Simulation summary

Crystal  Space group  Case  Functional  Remark  Result  lab value
rhombohedral LaCsTe2  R3m  uniaxially strained by -1.2% along [11-20]  hybrid DFT (HSE06)  -  calculated band gap Eg 2.29 eV  -
BaAuZn3  I4mm  -  hybrid DFT (HSE06)  doubtful: it relaxed to a cell whose proportions differ from the given one's by over 8%  E_f -0.33 eV atom⁻¹  -
trigonal NaGeSb  P3m1  -  SCAN  -  E_f -0.21 eV atom⁻¹  -
trigonal Sr2TeCl2  P-3m1  -  HSEsol  -  calculated lowest direct bandgap 3.960 eV  -
tetragonal LaCrO4 (lanthanum chromate(V))  I41/a  -  DFT (r2SCAN)  -  E_f -2.82 eV atom⁻¹  -
hexagonal CdO (cadmium oxide)  P63/m  -  hybrid DFT (HSE06)  -  calculated lowest direct bandgap 1.484 eV  CdO (Fm-3m): smallest direct gap 2.3 eV (approximate)
orthorhombic PdK2S2  Cmc21  -  DFT (r2SCAN)  -  minimum optical phonon frequency ω_min at the Γ point (imaginary modes negative) 24.23 cm-1; relative permittivity εr (electronic contribution, averaged over directions) 5.048; mean long-wavelength refractive index 2.247  -
trigonal SnCdTeO6  P312  -  DFT (PBEsol)  -  minimum optical phonon frequency ω_min at the Γ point (imaginary modes negative) 104.1 cm-1; relative permittivity εr (electronic contribution, averaged over directions) 4.350; mean long-wavelength refractive index 2.086  -
monoclinic PtPdSrBaH8  Cm  -  DFT (r2SCAN)  -  hole effective mass mh* harmonically averaged over directions 0.732 m₀; highest Gamma-point phonon wavenumber of the calculated cell 2134 cm-1; Ba2PdPtH8–Sr2PdPtH8 mixing energy (C2/m endmembers as reference) 2.134 meV/atom  -
monoclinic ordered Hf0.5Ti0.5S2  C2/c  -  DFT (r2SCAN)  -  hole effective mass mh* harmonically averaged over directions 0.657 m₀  -
tetragonal Pd2W  I4/mmm  -  DFT (PBEsol)  -  minimum optical phonon frequency ω_min at the Γ point (imaginary modes negative) 110.1 cm-1  -
Co2NiAl3  C2/m  -  DFT (LDA)  without LO-TO splitting  highest optical phonon frequency at Γ 418 cm-1  -
tetragonal Au2V3  I4/mmm  -  SevenNet-l3i5 (machine-learned potential)  doubtful: it relaxed to a cell whose proportions differ from the given one's by over 8%  minimum optical phonon frequency ω_min at the Γ point (imaginary modes negative) 69.83 cm-1  -
tetragonal ordered BeSe0.4Te0.6  I-4m2  at p = 12 GPa  DFT (PBEsol)  -  atomic volume 17.4 A^3/atom  -
tetragonal MoRb2Cl4Br2  I4/mmm  -  hybrid DFT (HSE06)  -  calculated band gap Eg 1.38 eV  -
triclinic ordered Ag2ZnSiSe1.5S2.5  P1  +4.5% [100] uniaxial strain, lateral dimensions fixed  DFT (PBEsol)  -  minimum optical phonon frequency ω_min at the Γ point (imaginary modes negative) 35.48 cm-1  -
monoclinic Al3Hf6CN2  C2/m  -  DFT (r2SCAN)  -  minimum optical phonon frequency ω_min at the Γ point (imaginary modes negative) 105.3 cm-1  -
SrPb2SnO  P4/mmm  -  DFT (PBEsol)  -  transverse elastic wave velocity in the polycrystal 1.917 km/s; Debye temperature from elastic constants 217.3 K  -
cubic ZnTa3  Pm-3n  -  PET-OMat-S (machine-learned potential)  without LO-TO splitting  highest optical phonon frequency at Γ 226 cm-1  -
monoclinic ordered Zn0.25Cd0.75Se0.25S0.5Te0.25  Cm  -  Stillinger-Weber (force field)  -  transverse elastic wave velocity in the polycrystal 2.443 km/s; Debye temperature from elastic constants 272.5 K  -
Sr2ZnSi3  Cm  on the lattice of Sr2ZnAl3  DFT (PBEsol)  -  average nearest-neighbor distance ⟨dNN⟩ 2.784 Å; Si-site bond distance averaged over the first neighbor shell 2.985 Å  -
NaCl-type tin antimonide  -  -  DFT (r2SCAN)  doubtful  longitudinal sound speed in the polycrystalline material 3.954 km/s; transverse elastic wave velocity in the polycrystal 2.322 km/s; Debye temperature from elastic constants 249.8 K  SnSb (rhombohedral, incommensurately modulated superlattice, R-3m): Debye temperature 208 K (calorimetric, specific heat)
Al6PAs5  C222  -1.5% biaxial strain in the (001) plane  OFR2  -  strain energy 3.970 meV/atom; average in-plane stress (tensile positive) -1.834 GPa  -
orthorhombic HgSrBaAs2  Cmc21  -  r2SCAN0+SOC  -  calculated band gap Eg 1.38 eV  -
tetragonal AlZnPd2  P4/mmm  -  hybrid DFT (HSE06)  -  atomic volume 14.2 A^3/atom  -
MgAgInTe3  Cm  -  hybrid DFT (HSE06)  -  calculated band gap Eg 1.21 eV  -
tetragonal BiAuSr  I41md  -  hybrid DFT (HSE06)  -  atomic volume 31.1 A^3/atom  BiAuSr (P63/mmc): volume 28.80 Å³/atom (diffraction)
tetragonal Pt5SiAs  P4/mmm  -  DFT (PBEsol)  without LO-TO splitting  highest optical phonon frequency at Γ 240 cm-1  -
cubic ordered MgS0.25Se0.75  Pm-3m  uniaxially strained by +0.8% along [110]  DSH  -  calculated band gap Eg 3.03 eV  -
rhombohedral Al2InBP4  R3m  at p = 8 GPa  GFN1-xTB (tight binding)  -  atomic volume 18.8 A^3/atom  -
rhombohedral ordered RhAsSe0.75S0.25  R3  -  DFT (r2SCAN)  -  electron effective mass m* 0.45 m₀  -
α-Ta2C  P-3m1  -  HISS  -  density of electronic states g(E) within roughly 0.4 eV on either side of the Fermi level 0.199 states/eV per atom  -